compound  space group  system  measured  method  remark  result
β-ZrNI  -  -  -  optB86b-vdW  -  calculated VBM–CBM gap 0.68 eV
orthorhombic CaLaAuSi3  Fmmm  -  -  r2SCAN  -  net spin moment 0.00 μB/atom
MoNi8  I4/mmm  -  -  r2SCAN+rVV10  -  intermediate-to-maximum principal plasma frequency ratio 0.89; planar-surface α_s 29 %; luminous transmittance in daylight (10 nm film) 12 %; Q_LSP (−ε′/ε″) at 633 nm 0.45; optical reflectance for 633 nm light 72 %; reflectance difference between polarizations at 633 nm 2 points
C54 TiSi2  Fddd  -  volume = 14.14 Å³/atom (diffraction)  r2SCAN  -  cell volume per atom 14.0 Å³ per atom
delta-AuSn  P6_3/mmc  wavelength: 1550, thickness: 10  -  r2SCAN, from the optical spectrum  -  Drude plasma energy ħω_p 7.57 eV
tetragonal ZrNbTc  I4mm  elements: metals  -  r2SCAN  -  formation energy E_f of the most favorable swap defect between two different elements 0.25 eV
tetragonal ZrTe4  P4/mcc  -  -  r2SCAN  -  ΔE_f -0.66 eV per atom
SrMgCl4  I41/a  -  -  r2SCAN  -  κ_L along the highest-κ direction at 300 K (r2SCAN, BTE) 1.25 W/mK; lattice thermal conductivity enhancement on isotopic purification at 300 K (r2SCAN) 0.75 %
orthorhombic CsSbO3  Ima2  nonmagnetic calculation  -  r2SCAN+rVV10  -  calculated VBM–CBM gap 1.09 eV
In3Se2S2  R-3m  -  -  r2SCAN+rVV10  -  net spin moment 0.00 μB/atom
monoclinic Mg6Se5S  C2/m  -  -  derived from AMSET without the carriers' screening of phonons (r2SCAN's bands fitted to HSE06's, with spin-orbit coupling), and from the phonons' Boltzmann equation (r2SCAN)  -  dimensionless figure of merit at 900 K, optimised over electron concentration, with the phonon thermal conductivity scaled from 300 K 0.454
trigonal Au2Al3(12-32) surface  P-3m1  -  -  r2SCAN  -  surface energy σ 0.95 J/m²
hexagonal SrZnOTe  P6_3mc  -  -  DD-r2SCANH with spin-orbit coupling  -  calculated VBM–CBM gap 3.20 eV
half-Heusler FeTiTe  -  temperature: 300  -  HSE06  -  HSE06 BTE lattice thermal conductivity κ_L in the best-conducting direction at 300 K 27.51 W/mK; orientation-averaged phonon thermal conductivity at 300 K excluding phonon-isotope scattering (BTE with the HSE06 hybrid functional) 29.32 W/mK; four-phonon scattering fraction for heat-carrying phonons at 300 K (BTE, HSE06) 2.5 %; HSE06 BTE mean free path Λ_50 at 50% thermal conductivity accumulation at 300 K 69.5 nm; κ_L along a at 300 K (HSE06, BTE) 27.51 W/mK; lattice thermal conductivity along the b axis at 300 K from the Boltzmann transport equation with HSE06 27.51 W/mK
4H-Ag(10-11) surface  -  -  Ag (Fm-3m): mean surface energy = 1.1 J/m² (at the melting point)  r2SCAN  -  surface energy σ 0.98 J/m²
monoclinic RbNa2CrO4  P2_1/m  -  -  r2SCAN+U  without LO-TO splitting  highest optical phonon frequency at Γ 848 cm-1